HSE06+D3 run on GeSi9 (I-4, tetragonal) finished: calculated band gap = 1.06 eV
r²SCAN run on ThCo5 (P6/mmm) finished: calculated band gap = 0.00 eV
G0W0 with spin-orbit coupling run on CdGe2Hg2MgP8Si2 (P1, triclinic) finished: calculated band gap = 2.00 eV
r²SCAN run on As2Cu6Se (P4/nmm, tetragonal) finished: calculated band gap = 0.00 eV
HSE06 run on Al2GeSe4 (P-3m1) finished: calculated band gap = 1.71 eV
HSE06 run on Cu3Sc2InO6 (P63/mcm) finished: calculated band gap = 3.16 eV
HSE06 run on CaLi4Mg2N6Si2 (C2/m, monoclinic) finished: calculated band gap = 4.53 eV
HSE06 run on NaPSn (P6_3mc, hexagonal) finished: calculated band gap = 1.03 eV; vs experimental value: band gap = 0.95 eV (powder, diffuse reflectance)
DD-r2SCANH run on Al2MgO4 spinel finished: calculated band gap = 9.29 eV
HSE06 run on Al3O7P (P2_1/c, monoclinic) finished: calculated band gap = 6.54 eV
HSE06 run on Cu2Ga2TeS3 (C2) finished: calculated band gap = 1.77 eV
r²SCAN run on LiNaO (Pnma, orthorhombic) finished: calculated band gap = 3.18 eV
HSE06 run on Ag3LuS6Sc2 (P31m, trigonal) finished: calculated band gap = 2.61 eV
r²SCAN run on Hf2KS4 (Pmmn, orthorhombic) finished: calculated band gap = 0.00 eV
G0W0 with spin-orbit coupling run on 1T-HfS2 finished: calculated band gap = 2.31 eV; vs experimental value: band gap = 1.9 eV
HSE06 run on TlAg3MgTiO6 (P-6c2) finished: calculated band gap = 2.34 eV
HSE06 run on BiFGe7O15 (P1, triclinic), no spin finished: calculated band gap = 4.86 eV
r²SCAN run on Hf2O6RbY (P2_1/c, monoclinic) finished: calculated band gap = 4.77 eV
HSE06 run on CdCON2H4Cl2 (P-1, triclinic) finished: calculated band gap = 5.26 eV
HSE06 run on Bi2O11Si4 (P2/c, monoclinic) finished: calculated band gap = 5.21 eV
HSE06 run on AsFSe (P2_1/c, monoclinic) finished: calculated band gap = 2.35 eV
HSE06 run on AlLa3O6 (Cmc2_1, orthorhombic) finished: calculated band gap = 5.80 eV
HSEsol run on As5GaIn4 (R3m, rhombohedral) finished: calculated band gap = 0.35 eV; vs experimental value: In0.8Ga0.2As (alloy, zinc blende, F-43m): band gap = 0.52 eV (film, 300 K, photoluminescence)
HSE06 run on Ag3PTe4 (Pmn2_1, orthorhombic) finished: calculated band gap = 0.64 eV